Calculated properties

[DFT-r2SCAN] W₄Zn₃CdO₁₆ in P2, monoclinic, (100) biaxial strain, ε = +1% (remark: without LO-TO splitting): top optical phonon = 898 cm-1
[DFT-PBEsol] stannite-type SnHgCu₂Te₄, applied [110]–[001] shear of +1.5%: lowest optical phonon at the zone centre (negative if imaginary) = 36.14 cm⁻¹
[DFT-PBEsol] hexagonal InGaO3 in P63/mmc, -2.25% uniaxial strain along [11-20]: volume = 11.5 Å³/atom; vs measured: unstrained InGaO3 (P63/mmc): volume = 11.42 Å³/atom (diffraction)
[DFT-PBEsol] Ti3IrAgIn3 in P-6: shear modulus (Hill average) = 61.50 GPa, Young's modulus (Hill average) = 156.9 GPa, elastic constant C11 = 189.3 GPa, elastic constant C12 = 76.34 GPa, elastic constant C13 = 82.03 GPa, elastic constant C33 = 187.4 GPa